Calculated properties

Cd₅MgS₄Te₂ (P3m1, No. 156); r2SCAN meta-GGA; average volume per atom: 28 Å³/atom
cesium silver rhodium fluoride CsAg₂RhF₆ (R3̄, No. 148); AK13; relative permittivity ε_r (electronic contribution, averaged over directions): 2.648; n_avg (long-wavelength limit, mean over directions): 1.627; signed birefringence (n_ε − n_ω): -0.019
Co4Ni (Immm), +1.2% biaxial strain in the (100) plane; r2SCAN meta-GGA; density of states within about 0.2 eV of the Fermi energy: 0.871 states/eV per atom; spin polarization near E_F: -68.29 %; maximum local spin moment: 1.984 μB; energy difference ΔE with respect to the unstrained lattice: 4.182 meV/atom; mean in-plane stress (negative in compression): 5.160 GPa
Ir-Cu-Rh compound Ir₂Cu₂Rh (C2/m, No. 12); HSE06 hybrid DFT; average volume per atom: 13 Å³/atom
Zr2TiRh (P4/mmm); MACE-MPA-0 (machine-learned potential); elastic stiffness c44: 39.35 GPa; ν_H: 0.365; aggregate compressional wave velocity V_P: 5.001 km/s; S-wave velocity of the polycrystalline material: 2.307 km/s; θ_D^el: 290.4 K
CaO2 (Immm); HSE06+BSE; binding energy of the lowest zero-momentum exciton: 2.142 eV
B₂AsN (P4̄m2, No. 115), (001) plane strained biaxially by +1.5%; rev-vdW-DF2; frequency of the lowest Γ-point optical mode (negative values denote imaginary frequencies): 304.6 cm⁻¹
MgCd₃S₂Se₂ (R3m, No. 160); PET-OMat-S (machine-learned potential) (remark: without LO-TO splitting); top zone-centre optical mode: 279 cm⁻¹
copper aluminum gallium oxide CuAl₄GaO₈ (R3m, No. 160); r2SCAN+D3(BJ); calculated bandgap energy: 0.9 eV
Hf-Fe-Ga compound HfFeGa₅ (P4/mmm, No. 123), -3.6% axial strain in the [100] direction; HSE12s; calculated bandgap energy: 0.0 eV
Bi2Ti4O11 (C2/m), +2% biaxial strain in the (001) plane; r2SCAN+SOC; average volume per atom: 12 Å³/atom; vs expt.: unstrained Bi2Ti4O11 (C2/m): volume 12.24 Å³/atom (diffraction)
sodium molybdenum chloride NaMoCl₆ (R3̄, No. 148), +3% strain along the [0001] axis, no transverse cell relaxation; DFT-LDA; density of states within about 0.2 eV of the Fermi energy: 0.744 states/eV per atom; spin polarization near E_F: 93.19 %; maximum local spin moment: 0.807 μB; energy difference ΔE with respect to the unstrained lattice: 2.822 meV/atom; uniaxial stress σ (positive in tension): 1.184 GPa
aluminum platinum sulfide AlPtS₂ (R3̄m, No. 166); AM05; average volume per atom: 17 Å³/atom
CsYRuH6 (F-43m); r2SCAN meta-GGA; E_f: -0.3 eV/atom
Ir2InGa (P4/mmm); DFT-LDA; average volume per atom: 15 Å³/atom
CoPtSi4 (P4/mmm), at 12 GPa; BEEF-vdW; average volume per atom: 14 Å³/atom